Calculated properties

According to r²SCAN, ScAuGe [P63mc] (remark: doubtful) has a density of states within about 0.2 eV of the Fermi level of 0.135 states/eV per atom.

At the GGA-PBE level, Pt1 Ti3 [No. 223] shows a density of states within about 0.2 eV of the Fermi level of 1.247 states/eV per atom.

According to revPBE, Ag2CuRu [P3m1] (on the lattice of Ag2CuAl) has a density of states within about 0.2 eV of the Fermi level of 0.806 states/eV per atom, a mean Fermi velocity of 3.942 10⁵ m/s and a spin polarisation near the Fermi level of 0.63 %.

According to GGA-PBEsol, B1 In1 P2 [No. 166] has a density of states within about 0.2 eV of the Fermi level of 0.359 states/eV per atom, a mean Fermi velocity of 9.599 10⁵ m/s, a Drude plasma energy (mean over directions) of 8.730 eV, a Drude plasma energy (in the basal plane) of 8.382 eV, a Drude plasma energy (along c) of 9.386 eV and a resistivity times mean free path, ρλ (mean over directions) of 7.492 10⁻¹⁶ Ω m².

At the r²SCAN level, L10 AuCu shows a density of states within about 0.2 eV of the Fermi level of 0.292 states/eV per atom, a mean Fermi velocity of 11.71 10⁵ m/s, a Drude plasma energy (mean over directions) of 8.628 eV, a Drude plasma energy (in the basal plane) of 8.701 eV, a Drude plasma energy (along c) of 8.480 eV and a resistivity times mean free path, ρλ (mean over directions) of 8.123 10⁻¹⁶ Ω m².

At the optB88-vdW level, Cr3Si-type V3Pt shows a density of states within about 0.2 eV of the Fermi level of 1.354 states/eV per atom.

At the GGA-PBE level, A15 Ta3Si [Pm-3n] shows a density of states within about 0.2 eV of the Fermi level of 1.074 states/eV per atom.

According to GGA-PBE, N1 Ta1 [No. 194] has a density of states within about 0.2 eV of the Fermi level of 0.169 states/eV per atom and a mean Fermi velocity of 4.078 10⁵ m/s.

According to DFT-LDA, body-centered cubic V has a density of states within about 0.2 eV of the Fermi level of 1.678 states/eV per atom, a mean Fermi velocity of 4.216 10⁵ m/s, a Drude plasma energy (mean over directions) of 8.770 eV and a resistivity times mean free path, ρλ (mean over directions) of 3.229 10⁻¹⁶ Ω m². In experiments on it, the plasma energy is 4.9 eV (295 K, Drude fit).

According to GGA-PBEsol, C2 Mo1 N1 Zr2 [No. 156] has a density of states within about 0.2 eV of the Fermi level of 0.370 states/eV per atom, a shear modulus (Hill average) of 169.2 GPa, a Young's modulus (Hill average) of 420.0 GPa, an elastic constant C11 of 480.0 GPa, an elastic constant C12 of 150.0 GPa and an elastic constant C13 of 177.0 GPa.

According to DFT-LDA, Ba1 Rh2 [No. 227] has a density of states within about 0.2 eV of the Fermi level of 1.292 states/eV per atom and a largest spin moment on one atom of 0.000 μB.

At the GGA-PBEsol level, Ta1 Ti2 W1 [No. 216] (fixed TaWMo2 cell) shows a density of states within about 0.2 eV of the Fermi level of 1.721 states/eV per atom, a mean Fermi velocity of 3.745 10⁵ m/s, a largest spin moment on one atom of 0.000 μB, a Drude plasma energy (mean over directions) of 7.017 eV, a resistivity times mean free path, ρλ (mean over directions) of 4.319 10⁻¹⁶ Ω m² and a spin polarisation near the Fermi level of 0.09 %.